[TM] Cs4Cu4SeTe3 (space group Cm, No. 8), -4.5% axial strain in the [100] direction: calculated minimum direct energy gap = 1.561 eV
[HSE12] Y2SSe2 (space group Immm), on the lattice of Sc2SSe2: calculated band gap Eg = 1.37 eV
[GGA-PBEsol] PdRu (space group P-3m1, No. 164): in-plane ρ0 × λ (⊥ c) = 5.162 10⁻¹⁶ Ω m², ρ0λ along c = 8.414 10⁻¹⁶ Ω m²
[CAM-B3LYP] MoO8V2 (space group Cmm2, No. 35), -2% axial strain in the [001] direction: calculated minimum direct energy gap = 5.576 eV
[PET-MAD-S 1.6 (machine-learned potential)] Mg4PbSe3Te2 (space group Cm, No. 8): wavenumber of the lowest-lying optical phonon at the Brillouin zone centre (negative if imaginary) = 31.70 cm^-1
[SCAN+rVV10] InRh (space group P63/mmc, No. 194): atomic volume = 18.7 Å³/atom; vs expt.: InRh (Pm-3m): volume = 16.32 Å³/atom (diffraction)
[HISS+SOC] Hg4Pb2S3Se3 (space group P1, No. 1) (remark: doubtful: it relaxed to a cell whose proportions differ from the given one's by over 8%): calculated minimum direct energy gap = 2.306 eV
[PET-MAD-S 1.6 (machine-learned potential)] FSY (space group Pnma, No. 62), (001)-plane biaxial strain: -2%: atomic volume = 19.9 Å³/atom; vs expt.: unstrained FSY (P63/mmc): volume = 19.75 Å³/atom (diffraction)
[DFT-LDA] Hg4S2SeTe (space group R3m, No. 160): atomic volume = 27.8 Å³/atom
[optB88-vdW] BaCu2Si (space group Pmmn, No. 59): calculated band gap Eg = 0.00 eV
[PET-OMAD-S (machine-learned potential)] C2NbSi (space group R3m, No. 160): E_form = 0.11 eV atom⁻¹
[EV93] zinc-blende BeS (space group F-43m), -0.75% biaxial strain in the (110) plane: calculated minimum direct energy gap = 5.713 eV
[optB88-vdW] Br2Rb (space group I4/mmm, No. 139): E_form = -1.59 eV atom⁻¹
[r²SCAN] SiW (space group P4/nmm, No. 129): atomic volume = 14.0 Å³/atom
[r2SCAN+D3(BJ)] Br4GeK2 (space group C2/m, No. 12), (001)-plane biaxial strain: +0.5%: ⟨ε∞⟩ = 3.708, static refractive index n(0) averaged over directions = 1.925
[optB86b-vdW] O3Rb2Te (space group P321, No. 150), (0001)-plane biaxial strain: +1.5%: atomic volume = 23.1 Å³/atom; vs expt.: unstrained O3Rb2Te (C2/m): volume = 22.73 Å³/atom (diffraction)
[HSE] MnNi7 (space group Fm-3m, No. 225), (001)-plane biaxial strain: -0.75% (remark: doubtful: the cells may be in different spin or electronic states, so their differences needn't come from the stated change; without LO-TO splitting): highest-frequency Γ mode without LO–TO splitting = 321 cm^-1
[DFT-LDA] Ag3AsS4 (space group Pmn21, No. 31) (remark: doubtful: it includes the strain energy of another functional's geometry): E_form = -0.11 eV atom⁻¹
[GGA-PBEsol] MgScTi (space group I4mm, No. 107): Debye temperature ΘD from the average sound velocity = 421.8 K
[vdW-DF-cx] CsRb2InBr2Cl2 (space group P2/m): E_form = -1.72 eV atom⁻¹
[MACE-MPA-0+D3(BJ) (machine-learned potential)] PbZnBr2I2 (space group C2/m): E_form = -0.98 eV atom⁻¹
[HSE] NaCuHgSnSe4 (space group I-4), +1.2% biaxial strain in the (110) plane: calculated band gap Eg = 0.90 eV
[SCAN] GeSi3 (space group R3m, No. 160): calculated band gap Eg = 0.76 eV
[GGA-PBEsol] Y6Co4NiPd (space group I4/mmm), +2.4% uniaxial strain along [100], other dimensions held: wavenumber of the lowest-lying optical phonon at the Brillouin zone centre (negative if imaginary) = 60.32 cm^-1